| formula | symmetry | system | functional | result | experimental value |
|---|---|---|---|---|---|
| O2Zr | Pnma, orthorhombic | - | revTPSS | mean atomic volume 21.4 Å3/atom | O2Zr (P21/c): volume 11.73 Å³/atom (298 K, diffraction) |
| Au3BiSe4 | C2/m, monoclinic | - | DFT-PBEsol | ΔE_f -0.09 eV/atom | - |
| CV | P-6m2, hexagonal | - | DFT-PBEsol | bulk modulus K 290 GPa | - |
| 6H-CSi | - | +1.8% shear strain between [11-20] and [1-100] | TM | calculated direct gap E_g,dir 2.991 eV | unstrained CSi (3C, F-43m): smallest direct gap 6.0 eV (298 K) |
| GeSi5Ti3 | C2, monoclinic | -1.5% uniaxial strain along [100] | DFT-r2SCAN | longest Si–neighbour distance in the first coordination sphere 2.811 Å; average lateral strain 0.186 % | - |
| AlCa4GaIr2Rh2 | C2, monoclinic | - | HISS | density of states within about 0.2 eV of the Fermi energy 0.284 states/eV per atom | - |
| AlCo2GaIr4 | P4/mmm, tetragonal | - | DFT (LDA) | softest optical mode frequency at q = 0 (negative if unstable) 55.35 cm^-1 | - |
| Au2LaSn | R-3m, rhombohedral | - | DFT-PBEsol | mass per unit volume 11.91 g/cm^3; mean nearest-neighbour (NN) spacing 3.087 Å; length of lattice vector a 5.041 Å; c 12.38 Å; mean La-site bond distance (CN = 8) 3.090 Å | - |